DFT results

* tin disulfide (SnS2), two-dimensional (2D) nanosheet: r2SCAN calculated direct gap E_g,dir 2.224 eV
* chalcopyrite copper gallium diselenide (I-42d): PBEsol+U calculated direct gap E_g,dir 0.514 eV [experiment: band gap 1.7 eV (chalcopyrite, 298 K)]
* BaPbO2 (Pma2), uniaxial strain ∥ [100]: +1%: HSE06@PBE calculated direct gap E_g,dir 2.495 eV
* cubic cesium lead bromide (Pm-3m): HSE06@PBE calculated direct gap E_g,dir 1.950 eV
* InGaSeTe (C2): HSE06@PBE calculated direct gap E_g,dir 0.920 eV
* Cs2RbTaO8 (I-42m): LDA calculated direct gap E_g,dir 3.590 eV
* calcium hexaboride (CaB6) (Pm-3m), (110) in-plane biaxial strain of +2.4%, no out-of-plane cell relaxation: HSE06 (remark: doubtful: the step to a band edge, which was taken from another method's bands, may not hold here) calculated direct gap E_g,dir 0.587 eV [experiment: unstrained CaB6 (Pm-3m): band gap 1.0 eV (at X point, approximate, ARPES)]
* K2PtH4 (I4/mmm), under uniaxial strain of -2.4% in the [100] direction, other dimensions fixed: PBEsol calculated direct gap E_g,dir 2.636 eV
* MgSnZn2O4 (C2/m): revPBE+U calculated direct gap E_g,dir 1.486 eV
* α-boron, uniaxial strain ∥ [1-100]: +0.75%: HSE06@PBE calculated direct gap E_g,dir 2.532 eV [experiment: B (amorphous): smallest direct gap 2.08 eV (298 K, onset of direct absorption, tentative assignment, 0.37 um film, optical absorption)]
* ordered ZrS1.25Se0.75, two-dimensional (2D) nanosheet, +0.8% equibiaxial in-plane strain: HSE06@PBE calculated direct gap E_g,dir 1.749 eV
* InGa2AlSb4 (Pm): r2SCAN calculated direct gap E_g,dir 0.690 eV
* ordered Mg0.5Zn0.5O (P-4m2), biaxial ε_∥ = +0.75%, (001) plane: GW (G0W0@PBE) calculated direct gap E_g,dir 3.582 eV [experiment: Mg0.5Zn0.5O (alloy, P63mc): band gap 4.5 eV (film)]
* Si3C5 (P-43m): PBE0 calculated direct gap E_g,dir 3.014 eV
* GeSi2O6 (C2), biaxial ε_∥ = +1%, (001) plane: HSE06@PBE calculated direct gap E_g,dir 6.655 eV
* β-Cu2HgI4 (I-42m), +2.4% uniaxial strain along [110]: GLLB-SC calculated direct gap E_g,dir 1.744 eV [experiment: Cu2HgI4 (I-42m): band gap 1.96 eV (film, optical measurement)]